1. ZrB12 [Fm-3m]: r2SCANh mean atomic volume 7.7 Å3/atom [observed: volume = 7.82 Å³/atom (293 K, diffraction)]
2. triclinic Ag6Mo10O33 [P-1]: DFT (r2SCAN) mean atomic volume 13.3 Å3/atom [observed: volume = 13.71 Å³/atom (diffraction)]
3. ReO3-type F3Sc: PBE0 mean atomic volume 16.4 Å3/atom [observed: volume = 16.15 Å³/atom (300 K, diffraction)]
4. BiSbTeSe2 [R3m]: r2SCAN+D3 mean atomic volume 29.9 Å3/atom